Computed values

NbO<sub>6</sub>TeTl (Ima2) by r2SCAN meta-GGA -> calculated band gap 3.15 eV
BaNb<sub>2</sub>O<sub>8</sub>Sr<sub>2</sub> (R-3m) by HSE06 hybrid DFT -> calculated band gap 5.92 eV
AlCd<sub>2</sub>CuTe<sub>4</sub> (I-42m) by HSE06 hybrid DFT -> calculated band gap 1.84 eV
Li6Cd3Tl (P21/m) by r2SCAN meta-GGA -> calculated band gap 0.00 eV
orthorhombic NiSe<sub>2</sub> by DFT (PBEsol) -> calculated band gap 0.00 eV
SnP2Se6 (R3) by HSE06 hybrid DFT -> calculated band gap 1.19 eV
O<sub>4</sub>SnSr<sub>2</sub> (Cmce) by HSE06 hybrid DFT -> calculated band gap 4.61 eV; vs lab value: optical gap = 4.6 eV (roughly, at an unstated temperature, by optical absorption)
PbSb2O6-type CaO<sub>6</sub>Sb<sub>2</sub> by HSE06 hybrid DFT -> calculated band gap 4.88 eV; vs lab value: band gap = 3.6 eV (layered structure)
C1 Ho2 N2 O2 (P-3m1, no. 164) by HSE06 hybrid DFT (remark: 4f levels left out) -> calculated band gap 5.23 eV
rock-salt BaO (Fm-3m) by HSE06 hybrid DFT -> calculated band gap 3.27 eV; vs lab value: band gap = 4.0 eV (rocksalt)
Ca2TeCl2 (P-3m1) by HSE06 hybrid DFT -> calculated band gap 3.58 eV
monoclinic As<sub>2</sub>Zn, start: r²SCAN by GW (G0W0@r2SCAN) -> calculated band gap 1.04 eV; vs lab value: band gap = 0.92 eV
Ga<sub>2</sub>SSe (P-3m1) by HSE06 hybrid DFT -> calculated band gap 2.14 eV
CsSb5S8 (Cm) by r2SCAN+rVV10 -> calculated band gap 1.04 eV
chalcopyrite CuGaTe<sub>2</sub> (I-42d) by HSE06 hybrid DFT -> calculated band gap 1.33 eV; vs lab value: band gap = 1.24 eV (chalcopyrite)
β-Ga<sub>2</sub>O<sub>3</sub> (C2/m), start: r²SCAN by GW (G0W0@r2SCAN) -> calculated band gap 4.95 eV; vs lab value: band gap = 4.7 eV (beta (monoclinic), XPS O 1s energy loss)
Gd<sub>2</sub>H<sub>4</sub>S (R-3m) by HSE06 hybrid DFT -> calculated band gap 2.04 eV
I<sub>3</sub>SnTl (Cmcm) by HSE06 hybrid DFT -> calculated band gap 2.15 eV
GeO<sub>4</sub>Sr<sub>2</sub> (P2<sub>1</sub>/c) by HSE06 hybrid DFT -> calculated band gap 5.61 eV
NaErF4 (sodium erbium tetrafluoride) (No. 141) by PBE0 (remark: 4f levels left out) -> calculated band gap 9.92 eV
Li<sub>2</sub>S<sub>4</sub>SiSn (I-42m) by HSE06 hybrid DFT -> calculated band gap 2.53 eV
Na3TlO2 (Pnma) by r2SCAN meta-GGA -> calculated band gap 2.27 eV
hexagonal LiSbZn by HSE06 hybrid DFT -> calculated band gap 1.03 eV
O<sub>8</sub>Sr<sub>3</sub>Ta<sub>2</sub> (C2/c) by HSE06 hybrid DFT -> calculated band gap 5.62 eV